At the r2SCAN meta-GGA level, hafnium titanate in No. 47 (under biaxial strain of +2% in the (001) plane) (remark: doubtful) shows an energy relative to the unstrained cell of 16.04 meV/atom. In the lab, BiAgLi2 (F-43m) shows a volume of 19.10 Å³/atom (diffraction). According to DFT (PBE), BiAgLi2 in No. 225 has a volume of 19.0 Å³/atom. When unstrained KNbO3 (P4mm) is measured, the volume is 12.98 Å³/atom (diffraction). At the MACE-MPA-0 (machine-learned potential) level, tetragonal perovskite potassium niobate (under biaxial strain of +2.25% in the (001) plane) shows a volume of 14.0 Å³/atom. At the PBE+D3(BJ) level, 1T-TiSe2 in P-3m1 shows a formation energy of -1.12 eV/atom. According to DFT (PBEsol), ZnCdO2 in No. 156 (at the lattice parameters of HgZnO2) (remark: without LO-TO splitting) has a highest zone-center phonon of 513 cm-1. According to DFT (PBEsol), MoHfO5 in No. 107 (at 7.5 GPa) has a volume of 18.0 Å³/atom. At the DFT (PBEsol) level, pyrite-type zinc diselenide shows a bulk modulus of 70 GPa. At the r2SCAN+rVV10 level, Pd5La in No. 191 shows a density of states within about 0.2 eV of the Fermi level of 0.797 states/eV per atom, a shear modulus (Hill average) of 49.24 GPa, a Young's modulus (Hill average) of 132.9 GPa, an elastic constant C11 of 208.3 GPa, an elastic constant C12 of 119.9 GPa and an elastic constant C13 of 109.6 GPa.